Calculated properties

According to DFT-PBE, O8Sn3Ti (C222) has a Debye temperature from elastic constants of 420.3 K. At the SevenNet-l3i5 (machine-learned potential) level, CdMg4O6Zn (Cm) shows a ΔH_f of -2.16 eV/atom. At the DFT-PBE level, ordered Ga0.5Al0.5Sb0.5As0.5 (I212121) shows an effective mass of electrons of 0.04 m_0. According to DFT-r2SCAN, Si_Ge^{0} in ordered WGe0.5Si1.5 (P2/m) (24-atom cell) has an avg. 1NN radial relaxation around the defect (+ outward, − inward) of -0.023 angstrom and a largest displacement of a host atom of 0.029 angstrom. At the DFT-PBE level, gallium monoarsenide (remark: doubtful: the gap is so narrow that the bands may be crossed or inverted) shows a computed E_g of 0.14 eV. Experimentally, it has a band gap of 1.4 eV (zincblende). At the DFT-r2SCAN level, a (0 0 1)-oriented NiSi2Ti surface (Pmmn) (9.7 Å film) shows a density of states within about 0.2 eV of the Fermi energy of 0.569 states/eV per atom. At the PBE+D3 level, a (0 1 0)-oriented chalcostibite copper antimony disulphide surface (Pnma) (7.7 Å film) shows a computed E_g (direct) of 1.122 eV. When bulk CuSbS2 (Pnma) is measured, the smallest direct gap is 1.6 eV (300 K, optical absorption). At the DFT-PBEsol level, a (1 1 0)-oriented B2 CoTi surface (Pm-3m) (10.5 Å film) shows a density of states within about 0.2 eV of the Fermi energy of 0.921 states/eV per atom, a spin polarization near E_F of 13.34 % and a largest atomic spin magnetic moment of 0.538 Bohr magnetons. According to DFT-r2SCAN, a (10-11)-oriented tr3-calcium disilicide surface (12.9 Å film) has a density of states within about 0.2 eV of the Fermi energy of 0.392 states/eV per atom. At the DFT-PBE level, Pb_In in CIn2NSc6 (Fm-3m) (1 in 8) shows a density of states within about 0.4 eV of the Fermi energy of 0.382 states/eV per atom. According to SevenNet-0 (machine-learned potential), Zn_Ga in ordered In0.25Ga0.25Al0.5N (P-42m) (1 in 4) has a substitutional energy of 1.59 eV. According to DFT-PBE, cubic potassium hexafluorochromate(IV) has a net spin moment of 0.22 μ_B/atom. According to DFT-r2SCAN, germanium-site vanadium (4-fold site) in gamma-trigermanium tetranitride (1 in 12) (remark: doubtful: it includes the strain energy of another functional's geometry) has a substitutional energy of -1.02 eV. According to DFT-PBEsol, a (1 0 0)-oriented S2TaTi surface (Imm2) (4.9 Å film) (remark: doubtful: it includes the strain energy of another functional's geometry) has a γ_surf of 1.56 J/m2. At the DFT (LDA) level, the (110) surface of AlFe2Si (Fm-3m) (3.9 Å film) (remark: doubtful: it includes the strain energy of another functional's geometry) shows a γ_surf of 2.73 J/m2. At the PBE+D3(BJ) level, CuSSe (Pmn21) shows a density of states within about 0.4 eV of the Fermi energy of 0.466 states/eV per atom. At the DFT-PBE level, Sc_Nb in C2NbSi (P63mc) (1 in 8) shows a density of states within about 0.4 eV of the Fermi energy of 0.365 states/eV per atom. According to DFT-PBEsol, the (100) surface of ScCo2Si2 (I4/mmm) (3.7 Å film) has a mean nearest-neighbor separation of 2.293 angstrom, a vertical distance between the film's topmost and bottommost nuclei of 2.615 angstrom and a min. internuclear distance of 2.238 angstrom. At the DFT-PBE level, Hg_In in indium monobromide (Cmcm) (1 in 12) shows a length of lattice vector a of 4.705 angstrom, a b lattice parameter of 12.64 angstrom, a lattice parameter c of 4.433 angstrom, a doped-site bond distance d_avg, averaged over the 5 nearest neighbours of 3.364 angstrom and a volume change per atom of -3.708 %. According to vdW-DF-C09, a (1 0 0)-oriented BaFe2O8P2 surface (P-1) (4.0 Å film) has a largest atomic spin magnetic moment of 3.550 Bohr magnetons. According to DFT-PBE, a neutral Zn vacancy in Mg3ZnO4 (P-42m) (under -1% of biaxial strain in the (001) plane, 32-atom cell) has an avg. 1NN radial relaxation around the defect (+ outward, − inward) of 0.272 angstrom and a largest displacement of a host atom of 0.272 angstrom. At the DFT-PBE level, Cu_i^{0} in Cl8Li6Zn (Fm-3m) (30-atom cell) (remark: doubtful) shows a total spin moment m_s of the cell of 0.109 Bohr magnetons and a largest atomic spin magnetic moment of 0.094 Bohr magnetons. According to DFT-r2SCAN, Al_In^{0} in AlInSe4Zn (I-4) (35-atom cell, from the pure elements) has an energy of formation of -0.77 eV. At the DFT-PBEsol level, Mn_Cr in copper chromium disulfide (R3m) (1 in 7) shows a computed HOMO-LUMO energy gap ΔE_HL of 0.000 eV. According to DFT-PBE, a (1 1 0)-oriented L10 NiPd surface (P4/mmm) (5.8 Å film) has a density of states within about 0.2 eV of the Fermi energy of 1.685 states/eV per atom, a spin polarization near E_F of -76.73 % and a largest atomic spin magnetic moment of 0.904 Bohr magnetons. At the DFT-PBE level, ordered Sn0.125Ge0.125Si0.75C (Cm) shows a computed E_g of 0.83 eV. At the DFT-PBE level, a (11-20)-oriented In2PSbSr surface (P63mc) (4.4 Å film) shows a computed E_g of 0.52 eV. At the DFT-PBEsol level, ordered CdSe0.25S0.75 (P-43m) shows a D_calc of 5.060 g/cm³, a mean nearest-neighbor separation of 2.544 angstrom, a length of lattice vector a of 5.897 angstrom, an average distance between S and its 4 nearest neighbours of 2.533 angstrom and an average distance between Se and its 4 nearest neighbours of 2.615 angstrom. At the DFT-PBE level, a (0 0 1)-oriented B20-type rhodium monogermanide surface (12.1 Å film) shows a density of states within about 0.2 eV of the Fermi energy of 0.520 states/eV per atom. According to DFT (LDA), a 2D sheet of scandium trichloride (R-3) (2 layers) has an effective mass of electrons of 2.10 m_0. According to DFT-PBEsol, a (0 0 1)-oriented AgF4Li surface (P21/c) (4.0 Å film) has an electron affinity (EA) of 6.51 eV. At the PET-MAD-S 1.6 (machine-learned potential) level, pyrite-type ruthenium diselenide shows a ΔH_f of -0.53 eV/atom. Measurements on it find a formation enthalpy of -162.1 kJ/mol (298.15 K, static decomposition pressures).